Simulation summary

LaPtH3 [Cmcm] was studied in r²SCAN, where its formation energy equals -0.7 eV per atom.
Within r2SCAN+rVV10, SrBe2N2 [I4/mcm] is found to have a volume per atom of 12 Å^3/atom. Experiment gives SrBe2N2 (I4/mcm) a volume of 11.93 Å³/atom (diffraction).
Within r2SCAN+rVV10, KCu4Ge2 [R-3m] is found to have a crystal density of 5.87 g/cm³, a decomposition energy ΔEd (compound minus competing phases) of 71 meV per atom, a cohesive energy Ec of 3.67 eV per atom and a density of states at the Fermi level of 0.42 per eV per atom.
Within r²SCAN, K3RhO4 [I-42m] is found to have a magnetic moment per atom of 0.0 Bohr magnetons per atom.
BeHAsO4·H2O [P1] was studied in r2SCAN+rVV10, where its crystal density equals 2.72 g/cm³ and its cohesive energy Ec equals 4.36 eV per atom.
Within r2SCAN+rVV10, AsSeI [C2] is found to have a volume per atom of 30 Å^3/atom. In the lab, AsSeI (P21/c) shows a volume of 30.09 Å³/atom (diffraction).
Within r²SCAN, U2AsP [P2/m] is found to have a largest atomic magnetic moment of 2.38 Bohr magnetons and an absolute value of the spin polarization at EF of 59 %.
Within r²SCAN, Be3AlCrN5 [P21] is found to have a formation energy of -1.0 eV per atom.
Within optB86b-vdW, NaErTe2 [R-3m] is found to have a formation energy of -1.3 eV per atom.
Within r2SCAN+rVV10, Th2GeTe2 [R-3m] is found to have a volume per atom of 35 Å^3/atom.
Within PBE, SbAsO3 [F-43m] is found to have a crystal density of 4.03 g/cm³, a decomposition energy ΔEd (compound minus competing phases) of 27 meV per atom and a cohesive energy Ec of 4.23 eV per atom.
Within r²SCAN, wolframite-type FeNbO4 is found to have a calculated minimum direct band gap of 1.96 eV. In the lab, FeNbO4 (P2/c) shows an optical gap of 2.04 eV (monoclinic, powder, diffuse reflectance).
Ba3Mn5O8 [P-4] was studied in r2SCAN+U, where its largest atomic magnetic moment equals 4.08 Bohr magnetons, its volume magnetization μ0M equals 0.22 T and its energy advantage of parallel spin alignment over the best alternative arrangement equals -87 meV per magnetic atom.
Within r²SCAN, ScCrO4 [I41/amd] is found to have a volume per atom of 12 Å^3/atom.
defect chalcopyrite ZnGa2Se4 [I-4] was studied in PBE, where its volume per atom equals 25 Å^3/atom.
Within r²SCAN, LuPuO4 [P4/mmm] is found to have a volume per atom of 12 Å^3/atom.
CoPdSb4 [P2/m] was studied in r²SCAN, where its formation energy equals -0.2 eV per atom.
Within HSE06, Tl2MnSnSe4 [I-42m] is found to have a calculated VBM–CBM gap of 1.0 eV.
Within PBE, LiSrNbO4 [I-4] is found to have a magnetic moment per atom of 0.0 Bohr magnetons per atom.
Gd3AuO6 [P-1] was studied in r²SCAN, where its crystal density equals 9.01 g/cm³ and its cohesive energy Ec equals 6.16 eV per atom.
CoFe2F6 [P42/mnm] was studied in r2SCAN+U, where its formation energy equals -2.5 eV per atom.
SrLaZnInSe5 [Cmc21] was studied in r2SCAN+rVV10, where its crystal density equals 5.90 g/cm³, its decomposition energy ΔEd (compound minus competing phases) equals 43 meV per atom and its cohesive energy Ec equals 4.20 eV per atom.
Within r²SCAN, Sc3Si5 [P-62m] is found to have a shear elastic modulus of 79 GPa and a Young's modulus of 188 GPa.
ReRuSiP [P21] was studied in r²SCAN, where its bulk modulus B equals 207 GPa.
NaBiNi2O6 [P312] was studied in r2SCAN+U, where its magnetic moment per atom equals 0.0 Bohr magnetons per atom.
Sr2Cu3 [R-3m] was studied in r²SCAN, where its formation energy equals 0.0 eV per atom.
K6Tl2Pb7 [P1] was studied in HSE06, where its calculated VBM–CBM gap equals 0.5 eV.